| crystal | symmetry | measured | functional | result |
|---|---|---|---|---|
| NaLiO | Pnma, orthorhombic | - | r²SCAN | D_calc 2.61 g/cm³; energy above the lowest-energy combination of other phases 39 meV per atom; cohesive energy 3.46 eV per atom |
| gadolinium copper oxide | P21/c, monoclinic | Gd2CuO4 (I4/mmm): volume = 12.85 Å³/atom (diffraction) | r²SCAN | cell volume per atom 12.9 A^3/atom |